DFT results

NaLaHf2O6 (I-42m) by DFT (PBE) => volume 14 Å³/atom
HfIn(010) surface (No. 62), d<sub>slab</sub> = 8.2 Å by PET-OMat-S (machine-learned potential) => surface energy 1.2 J/m2
beta-Zr<sub>2</sub>N<sub>2</sub>S by PBE0+D3(BJ) => theoretical widest gap near the Fermi level 2.155 eV, theoretical gap between filled and empty levels 2.155 eV; vs measured: Zr2N2S (P63/mmc): optical gap 2.9 eV (film, nanostructure, 99 nm, ellipsometry)
CsKCl<sub>2</sub> (No. 123) by PW91 => volume 39 Å³/atom
Pd<sub>4</sub>Se<sub>3</sub>S<sub>5</sub> (No. 146) by DFT (PBE) => density 6.084 g/cm³, mean distance to the nearest neighbour 2.299 Å, lattice constant a 8.618 Å, lattice constant c 10.48 Å, mean distance from Se to its 4 nearest neighbours 2.513 Å, mean distance from S to its 4 nearest neighbours 2.452 Å
MgHgZnTe3 (P3m1) by PBE+D3 (remark: doubtful: it includes the strain energy of another functional's geometry) => energy of formation -0.4 eV/atom
Ge3Si7 (Imm2) by GFN1-xTB (tight binding) => shear modulus (Hill average) 42.32 GPa, Young's modulus (Hill average) 108.2 GPa
Zr2CN (P4/mmm), (110) surface, 13.8 Å film by PET-MAD-S 1.6 (machine-learned potential) => surface energy 1.6 J/m2